First-principles data

Crystal & Space group & System & Theory & Remark & Result & experiment \\
\hline
rhombohedral NaBiHf₂O₆ (sodium bismuth hafnium oxide) & R3 & on the lattice of NaBiTi2O6 & r2SCAN+rVV10 & - & electron band mass 0.53 m_e & - \\
trigonal Rb₂PtGe₂ (rubidium platinum germanide) & P3̄m1 & - & DFT-r2SCAN & - & mean atomic volume 42 Å3/atom & - \\
rhombohedral YAlN₂ (yttrium aluminum nitride) & R3̄m & - & rev-vdW-DF2 & - & softest optical mode frequency at q = 0 (negative if unstable) 159.5 cm^-1 & - \\
orthorhombic Hf₄TiC₅ (hafnium titanium carbide) & Immm & - & WC & - & mean density of states in a window of roughly ±0.2 eV centred on EF 0.145 states/eV per atom & - \\
rhombohedral CrBr₃ (chromium bromide) & R3̄ & -1% biaxial strain in the (0001) plane & rev-vdW-DF2 & - & orientationally averaged effective hole mass (harmonic average) 2.810 m_e; maximum site-projected spin moment 2.897 Bohr magnetons; E(ε) − E(0) 1.343 meV/atom; direction-averaged in-plane stress σip (positive for tension) -0.761 GPa & unstrained CrBr3 (rhombohedral layered, R-3): ordered moment 2.74 μB (for Cr, 6 K, neutron powder diffraction) \\
PbSe (lead selenide) & - & two-dimensional crystal & DFT-HSE06 & - & computed smallest direct gap 1.824 eV & - \\
trigonal In₂BP₂As & P3m1 & - & MACE-MPA-0 (machine-learned potential) & - & softest optical mode frequency at q = 0 (negative if unstable) 40.29 cm^-1 & - \\
tetragonal Sb₂OSe₂ & P4/nmm & -2% uniaxial strain along [100] & SevenNet-0+D3(BJ) (machine-learned potential) & - & mean atomic volume 22 Å3/atom & - \\
ilmenite-type LiTaO₃ & - & - & DFT (LDA) & - & mean atomic volume 11 Å3/atom & LiTaO3 (R3c): volume 10.56 Å³/atom (diffraction) \\
Ag2B3 & P63/mmc & - & DFT-PBE & - & mean atomic volume 12 Å3/atom & - \\
orthorhombic Ta-W-Mo compound TaW₄Mo₃ & Cmmm & - & PET-OMat-S (machine-learned potential) & without LO-TO splitting & highest optical phonon frequency at Γ 233 cm^-1 & - \\
tetragonal Sr₂TiNbO₆ (strontium titanium niobium oxide) & P4/mmm & -3% biaxial strain in the (001) plane & DFT-PBE & - & mean atomic volume 12 Å3/atom & - \\
tetragonal Nb₄Pt₃P₈ (niobium platinum phosphide) & P4̄m2 & - & DFT-PBE & - & mean atomic volume 16 Å3/atom & - \\
tetragonal BaSr₂Hf₃O₉ (barium strontium hafnium oxide) & P4/mmm & - & r2SCAN+rVV10 & - & electron band mass 0.48 m_e & - \\
monoclinic Fe-Co-Pt-Ni compound Fe₂Co₃PtNi₆ & Pm & +1% biaxial strain in the (010) plane & SevenNet-0 (machine-learned potential) & - & E(ε) − E(0) 1.134 meV/atom; direction-averaged in-plane stress σip (positive for tension) 1.560 GPa & - \\
trigonal Hf₂S₃Se & P3m1 & - & PBE+D3(BJ) & without LO-TO splitting & highest optical phonon frequency at Γ 326 cm^-1 & - \\
cubic Ru-Ni compound Ru₇Ni & Im3̄m & - & DFT-PBEsol & - & mean density of states in a window of roughly ±0.2 eV centred on EF 2.104 states/eV per atom & - \\
rhombohedral Ga₅AlN₆ (gallium aluminum nitride) & R3 & - & HSE06@PBE & - & computed bandgap 3.6 eV & - \\
tetragonal Co₂ZrSi₂ (cobalt zirconium silicide) & I4/mmm & -2% biaxial strain in the (001) plane & SevenNet-l3i5 (machine-learned potential) & - & mean atomic volume 13 Å3/atom & - \\
InGaSb2 & P3m1 & +1.5% uniaxial strain along [1-100] & DFT-PBE & - & mean atomic volume 34 Å3/atom & - \\
orthorhombic ZrTiSi₂ (zirconium titanium silicide) & Pmc2₁ & +1% uniaxial strain along [001] & DFT-r2SCAN & - & computed bandgap 0.0 eV & - \\
In2GaAlO6 & P-6m2 & - & PBE+D3 & - & enthalpy of formation -2.0 eV/atom & - \\
tetragonal CoSi (cobalt silicide) & P4/mmm & - & DFT-PBEsol & - & volumetric mass density 6.868 g/cc; mean nearest-neighbor separation 2.395 angstrom; length of lattice vector a 2.677 angstrom; cell parameter along the c axis 2.936 angstrom; average distance from the Si site to its 12 nearest neighbors 2.489 angstrom & CoSi (B20, P213): density 6.5 g/cm³ \\
rhombohedral MgZnO₂ (magnesium zinc oxide) & R3̄m & -1% biaxial strain in the (0001) plane & GLLB-SC & - & computed smallest direct gap 4.960 eV & MgZnO2 (alloy, P63mc): band gap 4.5 eV (film) \\
trigonal TiO₂ (titanium oxide) & P3₁21 & -0.5% uniaxial strain along [11-20] & DFT-r2SCAN & - & ⟨ε⊥⟩ 0.189 % & - \\
cubic ZnTe (zinc telluride) & F4̄3m & +0.8% biaxial strain in the (001) plane & GW (G₀W₀@PBE) & - & computed bandgap 2.2 eV & unstrained ZnTe (F-43m): band gap 2.39 eV (2 K) \\
orthorhombic Ti₃Mo₅N₈ (titanium molybdenum nitride) & Pmm2 & -1.5% uniaxial strain along [001] & DFT-PBE & - & mean density of states in a window of roughly ±0.4 eV centred on EF 0.322 states/eV per atom; E(ε) − E(0) 3.596 meV/atom; stress along the uniaxial loading direction (positive for tension) -7.446 GPa & - \\
rock-salt ScN & Fm-3m & - & PET-MAD-S 1.6 (machine-learned potential) & without LO-TO splitting & highest optical phonon frequency at Γ 364 cm^-1 & ScN (Fm-3m): highest zone-centre phonon 340.7 cm⁻¹ (film, spectroscopic ellipsometry) \\
tetragonal Pb-Ga compound PbGa₄ & P4/nbm & - & AM05 & - & computed bandgap 0.0 eV & - \\
rhombohedral Au-In-Sn compound Au₄InSn & R3 & - & PBE+D3(BJ) & doubtful: it includes the strain energy of another functional's geometry & enthalpy of formation -0.1 eV/atom & - \\
cubic Sr₂TiSnO₆ (strontium titanium tin oxide) & Fm3̄m & +2% biaxial strain in the (001) plane, other dimensions held & rigid-ion Morse (force field) & - & E(ε) − E(0) 11.08 meV/atom; direction-averaged in-plane stress σip (positive for tension) 6.590 GPa & - \\
BaFeSnTe4 & I-4 & - & DFT-PBE & doubtful & mean density of states in a window of roughly ±0.2 eV centred on EF 0.189 states/eV per atom; spin polarization P close to the Fermi level -81.11 % & - \\